SnS2 (tin(IV) sulfide) (space group R-3m), Sc_Sn defect (site 2 of 2), substituted fraction x = 1/12
functional: rVV10
remark: doubtful: the moment doesn't fit the electron count, so bands are partly filled on this k-mesh
calculated width of the largest electronic gap close to E_F: 0.660 eV
calculated E_gap (HOMO-LUMO): 0.000 eV
experiment: undoped SnS2 (CdI2 type, P-3m1): band gap = 2.22 eV (single crystal, 300 K, indirect, allowed transitions, optical absorption)

Cs2PdH2 (space group Pnnm), Pt_Pd defect, substituted fraction x = 1/6
functional: r2SCAN0
calculated width of the largest electronic gap close to E_F: 3.365 eV
calculated E_gap (HOMO-LUMO): 3.365 eV

YTiNO2 (space group I212121), As_N defect, substituted fraction x = 1/8
functional: HISS
calculated width of the largest electronic gap close to E_F: 2.224 eV
calculated E_gap (HOMO-LUMO): 2.224 eV

SrLaAgSSe2 (space group Cmcm)
functional: r2SCAN meta-GGA
calculated width of the largest electronic gap close to E_F: 1.987 eV
calculated E_gap (HOMO-LUMO): 1.987 eV

Cs2LiBiCl6 (space group Fm-3m), Pb_Bi defect, substituted fraction x = 1/4
functional: HSE06 hybrid DFT
calculated width of the largest electronic gap close to E_F: 3.614 eV
calculated E_gap (HOMO-LUMO): 0.000 eV

K2TeBr6 (potassium hexabromotellurate(IV)) (space group P21/c), S_Br defect (site 2 of 3), substituted fraction x = 1/24
functional: HSE06 hybrid DFT
calculated width of the largest electronic gap close to E_F: 2.226 eV
calculated E_gap (HOMO-LUMO): 0.796 eV
total spin moment m_s of the cell: 1 μ_B
highest spin magnetic moment among all atomic sites: 0.270 μ_B
experiment: undoped K2TeBr6 (P21/c): optical gap = 2.17 eV (optical)

Sc2Zn2O5 (space group R3m), Y substituting for Sc (5-fold site), 1 in 8
functional: GW (G0W0 from r2SCAN)
calculated width of the largest electronic gap close to E_F: 4.018 eV
calculated E_gap (HOMO-LUMO): 4.018 eV

LuScO3 (lutetium scandium oxide) (space group P63/mmc), La_Sc defect, substituted fraction x = 1/6
functional: DD-RSH-CAM
calculated width of the largest electronic gap close to E_F: 6.268 eV
calculated E_gap (HOMO-LUMO): 6.268 eV

SiC (carborundum) (space group P3m1), Cu_Si defect (site 5 of 5), substituted fraction x = 1/35
functional: HSE06 hybrid DFT
remark: doubtful: the run may have ended in a false, metastable or unconverged electronic or spin state
calculated width of the largest electronic gap close to E_F: 1.161 eV
calculated E_gap (HOMO-LUMO): 0.999 eV
total spin moment m_s of the cell: 1 μ_B
highest spin magnetic moment among all atomic sites: 0.217 μ_B
experiment: undoped SiC (4H, P63mc): band gap = 3.26 eV (300 K)

MgO2 (space group Pa-3)
functional: RS-DDH
calculated width of the largest electronic gap close to E_F: 7.881 eV
calculated E_gap (HOMO-LUMO): 7.881 eV
experiment: MgO2 (Pa-3): optical gap = 4.41 eV (nanostructure, UV-Vis absorption)

Be2Zn2STe3 (space group P-4m2), Cu substituting for Be, 1 in 8
functional: DFT-LDA
calculated width of the largest electronic gap close to E_F: 1.152 eV
calculated E_gap (HOMO-LUMO): 0.000 eV

beta-CsBiS2
functional: DD-PBE0
calculated width of the largest electronic gap close to E_F: 2.542 eV
calculated E_gap (HOMO-LUMO): 2.542 eV
experiment: band gap = 1.43 eV (β, CsSbS2 type)

Ga3Al4N7 (space group C2/m)
functional: DD-RSH-CAM
calculated width of the largest electronic gap close to E_F: 4.323 eV
calculated E_gap (HOMO-LUMO): 4.323 eV

wakefieldite (yttrium vanadate), Ca_V defect, substituted fraction x = 1/6
functional: HSE06 hybrid DFT
remark: doubtful
calculated width of the largest electronic gap close to E_F: 1.835 eV
experiment: undoped YVO4 (zircon, I41/amd): band gap = 3.8 eV (single crystal, optical absorption and reflectance)

Cs3MnO3 (space group P1)
functional: r2SCAN+rVV10
calculated width of the largest electronic gap close to E_F: 1.670 eV
calculated E_gap (HOMO-LUMO): 1.670 eV

huntite-type YbAl3B4O12, V_Al^0 defect, 40-atom supercell
functional: r2SCAN meta-GGA
remark: 4f levels left out; 4f moments left out
calculated width of the largest electronic gap close to E_F: 5.748 eV
calculated E_gap (HOMO-LUMO): 0.000 eV

BaSiSe3 (space group C2/m), As_Se defect (3-fold site), doped with 4.17% arsenic
functional: r2SCAN meta-GGA
calculated width of the largest electronic gap close to E_F: 1.378 eV
calculated E_gap (HOMO-LUMO): 1.002 eV

Ga6AlP3As4 (space group Cm)
functional: HSE06 hybrid DFT
calculated width of the largest electronic gap close to E_F: 1.838 eV
calculated E_gap (HOMO-LUMO): 1.838 eV

CaMgTi2O6 (space group R3), V_Ca^0 defect, 40-atom supercell
functional: HSE06 hybrid DFT
calculated width of the largest electronic gap close to E_F: 2.955 eV
calculated E_gap (HOMO-LUMO): 1.809 eV
total spin moment m_s of the cell: 2 μ_B
highest spin magnetic moment among all atomic sites: 0.575 μ_B

AgTe3I (space group Pmna), Sb_Te defect (3-fold site), substituted fraction x = 1/24
functional: r2SCAN meta-GGA
calculated width of the largest electronic gap close to E_F: 0.945 eV
calculated E_gap (HOMO-LUMO): 0.000 eV

SrAlVO5 (space group C2/c), neutral V vacancy, 32-atom cell
functional: HSE06 hybrid DFT
calculated width of the largest electronic gap close to E_F: 1.566 eV
calculated E_gap (HOMO-LUMO): 1.366 eV
total spin moment m_s of the cell: 1 μ_B
highest spin magnetic moment among all atomic sites: 0.442 μ_B

In4GaP2As3 (space group P1), N substituting for P (next to 1 Ga and 3 In), 1 in 6
functional: RS-DDH
calculated width of the largest electronic gap close to E_F: 0.220 eV
calculated E_gap (HOMO-LUMO): 0.220 eV

In2AlP3 (space group C222)
functional: DD-r2SCANH
calculated width of the largest electronic gap close to E_F: 2.459 eV
calculated E_gap (HOMO-LUMO): 2.459 eV

ordered Ge0.6Si0.4 (space group I-4m2)
functional: DD-RSH-CAM+SOC
calculated width of the largest electronic gap close to E_F: 0.808 eV
calculated E_gap (HOMO-LUMO): 0.808 eV
experiment: Ge0.6Si0.4 (alloy, amorphous): optical gap = 1.53 eV (film, hydrogenated (about 10 at.% H), E04 gap (absorption 10^4 cm-1), photothermal deflection spectroscopy)

fergusonite lutetium orthoniobate (space group C2/c), Sn_Lu defect, substituted fraction x = 1/4
functional: DFT (PBEsol)
calculated width of the largest electronic gap close to E_F: 1.989 eV
calculated E_gap (HOMO-LUMO): 0.000 eV

zinc-blende mercuric sulfide
functional: CAM-B3LYP
calculated width of the largest electronic gap close to E_F: 2.780 eV
calculated E_gap (HOMO-LUMO): 2.780 eV
experiment: HgS (F-43m): optical gap = 0.54 eV (film, absorption edge from transmission and reflection)

Al4NP2As (space group Pmm2), V_N^0 defect, 32-atom supercell
functional: vdW-DF
calculated width of the largest electronic gap close to E_F: 0.803 eV
calculated E_gap (HOMO-LUMO): 0.000 eV

ordered ReS0.5Se1.5 (space group P-1), Br_Se defect (site 2 of 3), substituted fraction x = 1/18
functional: HSE06+D3(BJ)
calculated width of the largest electronic gap close to E_F: 1.462 eV
calculated E_gap (HOMO-LUMO): 0.000 eV

Sr2B2S5 (space group P1), Ag substituting for Sr (8-fold site), 1 in 8
functional: HSE06 hybrid DFT
calculated width of the largest electronic gap close to E_F: 2.535 eV
calculated E_gap (HOMO-LUMO): 0.830 eV
total spin moment m_s of the cell: 1 μ_B
highest spin magnetic moment among all atomic sites: 0.230 μ_B

SrLa2SnO6 (space group R3), Ce substituting for La (site 2 of 2), 1 in 8
functional: HLE17
remark: doubtful
calculated width of the largest electronic gap close to E_F: 1.360 eV

In4S3Se3 (space group Cm)
functional: HSE06 hybrid DFT
calculated width of the largest electronic gap close to E_F: 1.802 eV
calculated E_gap (HOMO-LUMO): 1.802 eV

BaSrAg2Te2F2 (space group P4mm), Cl_F defect, substituted fraction x = 1/8
functional: r2SCAN meta-GGA
calculated width of the largest electronic gap close to E_F: 1.881 eV
calculated E_gap (HOMO-LUMO): 1.881 eV